GdPdTl (P-62m): theory against experiment

Lattice constant c
- calculated, GGA-PBEsol: 3.844 Å
- experiment: 3.809 Å (Fe2P type)
- experiment: 3.807 Å (diffraction)

Lattice constant a
- calculated, GGA-PBEsol: 7.706 Å
- experiment: 7.766 Å (Fe2P type)

Volume
- calculated, GGA-PBEsol: 21.96 Å³/atom
- calculated, r2SCAN meta-GGA: 22.62 Å³/atom
- calculated, CHGNet 0.3.0 (machine-learned potential): 23.29 Å³/atom
- experiment: 22.09 Å³/atom (diffraction)